* Pt6GeSi2 (P31m), under 6 GPa: DFT (PBEsol) V/N 14 A^3/atom
* Pb3SO6 (Cmcm): rVV10 V/N 18 A^3/atom; vs observed: Pb3SO6 (P21/m): volume = 16.23 Å³/atom (diffraction)
* In3AlP4 (Cm), -1.6% uniaxial strain along [001]: vdW-DF-cx V/N 25 A^3/atom
* Ni3CoGe2Si2 (Pm): PET-MAD-S 1.6 (machine-learned potential) V/N 12 A^3/atom
* ZnSn2S2Se (Cm): DFT-LDA V/N 23 A^3/atom
* ZrW3S8 (P-6m2): GFN1-xTB (tight binding) V/N 18 A^3/atom
* Co2RhTa (P4/mmm): DFT (PBE) V/N 13 A^3/atom
* rock-salt HfC (Fm-3m), (110) biaxial strain, ε = +0.5%: PET-MAD-S 1.6 (machine-learned potential) V/N 13 A^3/atom
* SnTe2 (Fd-3m): PBE+D3 V/N 34 A^3/atom
* MgCr2O4 (Cmc21), +0.5% uniaxial strain along [001]: rigid-ion Morse (force field) V/N 10 A^3/atom; vs observed: unstrained MgCr2O4 (Fd-3m): volume = 10.33 Å³/atom (diffraction)
* ordered Sn0.5Ge0.25Si0.25 (I2_12_12_1): PET-OMat-S (machine-learned potential) V/N 29 A^3/atom
* Ti2MoN3 (I4/mmm), at 8 GPa: DFT (PBEsol) V/N 9 A^3/atom
* Au2GaAl3 (Pmmm), at 9 GPa: PET-OMAD-S (machine-learned potential) V/N 17 A^3/atom
* NbZrPb2O6 (P4mm): SevenNet-0 (machine-learned potential) V/N 15 A^3/atom
* Cu3Co5 (Fmm2), (010) biaxial strain, ε = -1%: SevenNet-0 (machine-learned potential) V/N 11 A^3/atom
* ordered Hg0.125Zn0.875S0.75Se0.25 (Cm): SevenNet-l3i5+D3(BJ) (machine-learned potential) V/N 21 A^3/atom